Simulation summary

chalcopyrite copper gallium telluride (110) (space group I-42d), film 6.5 angstroms in thickness by DFT-PBE -> average nearest-neighbor distance 2.567 Å, film thickness (nucleus to nucleus) 4.863 Å, minimum nearest-neighbour distance 2.532 Å
Bi2Sb2SeTe5 (space group P1) by SevenNet-l3i5+D3(BJ) (machine-learned potential) -> average volume per atom 31.6 A^3/atom
ordered W0.25Mo0.75 (010) (space group Immm), film 8.9 angstroms in thickness by EAM (force field) -> surface energy 2.28 J m⁻²
NiCuAl (space group P3m1) by DFT-PBEsol -> DOS within ~0.4 eV of EF 0.578 states/eV per atom
WRuN2 (space group P3m1) by DFT-PBE -> a 5.775 Å, c 5.669 Å
α-tin (space group Fd-3m) by DFT-PBEsol -> average volume per atom 35.1 A^3/atom; vs experiment: volume 34.19 Å³/atom (diffraction)
In3Ga3S2Se4 (space group Cm), two-dimensional (2D) nanosheet, 2 layers thick by PBE+D3(BJ) (remark: doubtful) -> electron affinity 4.38 eV
NbPSe (001) (space group Immm), film 18.6 angstroms in thickness by DFT-PBEsol -> DOS within ~0.2 eV of EF 0.514 states/eV per atom
bismuth disulfide (BiS2) (space group C2/m), (001)-oriented surface, film 13.2 angstroms in thickness by PW91 -> IP 5.14 eV
anti-CdCl2-type cesium oxide (11-20) (space group R-3m), film 18.6 angstroms in thickness by TPSS -> electron affinity 1.05 eV; vs experiment: Cs2O (R-3m): electron affinity 0.6 eV
WC-type niobium nitride (11-20) (space group P-6m2), film 7.3 angstroms in thickness by DFT-PBEsol -> work function 4.12 eV; vs experiment: NbN (phase not stated): work function 3.92 eV
Ni2GaBi (100) (space group Pmn2_1), film 6.1 angstroms in thickness by vdW-DF-C09 -> work function 4.33 eV